Calculated properties

[SevenNet-l3i5+D3(BJ) (machine-learned potential)] CaZrO3 (P3m1), +1% biaxial strain in the (0001) plane: volume = 12.8 Å³/atom; vs experimental value: unstrained CaZrO3 (Pm-3m): volume = 12.99 Å³/atom (diffraction)
[GW (G0W0@PBE)] CaCdZnS3 (P3m1): theoretical band gap = 2.46 eV
[LAK] HfTaN (Pmn2_1), Pmn21 order with 42% unlike pairs: density of states within about 0.4 eV of the Fermi level = 0.304 states/eV per atom
[PBEsol] Ta3SbO10 (P4mm), at 9 GPa: lattice constant a = 5.249 Å, lattice constant c = 8.923 Å, density = 5.570 g/cm³, mean distance to the nearest neighbour = 1.870 Å, shortest distance from O to its first shell of neighbours = 1.820 Å, longest distance from O to its first shell of neighbours = 1.909 Å
[WC] GaAl2 (Cmcm): density of states within about 0.2 eV of the Fermi level = 0.394 states/eV per atom
[HSE06@PBE] rosiaite-type SrSb2O6: theoretical band gap = 4.82 eV; vs experimental value: band gap = 5.0 eV (powder, optical)
[PBE+D3(BJ)] Mo2VReS8 (P-6m2), +2% biaxial strain in the (0001) plane: density of states within about 0.4 eV of the Fermi level = 0.337 states/eV per atom, largest spin moment on one atom = 0.611 μB, energy relative to the unstrained cell = 8.104 meV/atom, mean in-plane stress, positive in tension = 4.058 GPa
[optB88-vdW] CdGe2SnO5 (P3m1): energy of formation = -1.14 eV/atom
[PBEsol] Pb2Si3 (Cm): energy of formation = 0.37 eV/atom
[PET-OMat-S+D3(BJ) (machine-learned potential)] LiCaSb (P4/nmm), +1% biaxial strain in the (001) plane: energy relative to the unstrained cell = 1.172 meV/atom, mean in-plane stress, positive in tension = 0.766 GPa
[r2SCAN] Ag2CrTa6O18 (C2/m): largest spin moment on one atom = 1.990 μB
[MACE-MPA-0+D3(BJ) (machine-learned potential)] Hf3Si3N8 (P-6) (remark: without LO-TO splitting): top optical phonon = 821 cm-1
[PET-MAD-S 1.6 (machine-learned potential)] Hf4C3N (Pm-3m): shear modulus (Hill average) = 177.1 GPa, Young's modulus (Hill average) = 419.7 GPa, elastic constant C11 = 517.4 GPa, elastic constant C12 = 74.45 GPa, elastic constant C44 = 152.4 GPa, Poisson's ratio (Hill average) = 0.185
[BKS (force field)] SiO2 (P6_322): volume = 16.9 Å³/atom; vs experimental value: SiO2 (P3221): volume = 12.56 Å³/atom (diffraction)
[HSE06] SbAsSeTe2, two-dimensional structure, on the lattice of SbScSeTe2 (remark: doubtful): ionization energy = 5.09 eV
[rev-vdW-DF2] Ge3Si3N8 (Pm), +1% uniaxial strain along [001], other dimensions held (remark: doubtful): hole mass (harmonic mean over directions) = 1.273 m_e
[LDA] half-Heusler ScNiBi (F-43m): bulk modulus = 111 GPa
[PBEsol] Sb4S3SeTe2, two-dimensional structure, -2.4% uniaxial strain in its plane, at right angles to a shortest lattice vector (remark: doubtful): electron affinity = 4.50 eV
[PBEsol] Sr2RuNbO6 (C2/m), +0.8% biaxial strain in the (001) plane: density of states within about 0.2 eV of the Fermi level = 0.335 states/eV per atom, spin polarisation near the Fermi level = -72.40 %, largest spin moment on one atom = 0.748 μB, energy relative to the unstrained cell = 1.108 meV/atom, mean in-plane stress, positive in tension = 2.003 GPa
[r2SCAN] KH2PO3Te (Cm), -1.2% uniaxial strain along [010]: theoretical smallest direct gap = 3.596 eV
[PBEsol] TiSiC2 (P63mc) (remark: without LO-TO splitting): top optical phonon = 790 cm-1
[rVV10] W2Se3Te (Imm2), Imm2 order with 36% unlike pairs: energy of formation = -0.32 eV/atom
[PBE] Sn2Te2SeS (Pm): density = 5.349 g/cm³, mean distance to the nearest neighbour = 2.780 Å, lattice constant a = 6.849 Å, lattice constant b = 3.942 Å, β of the conventional cell = 90.11 °, mean distance from the Sn site to its 6 nearest neighbours = 2.838 Å
[r2SCAN] WSi2 (P6_422), on the lattice of CrSi2 (remark: without LO-TO splitting): top optical phonon = 518 cm-1; vs experimental value: WSi2 (I4/mmm): highest zone-centre phonon = 450 cm⁻¹ (film, Raman scattering)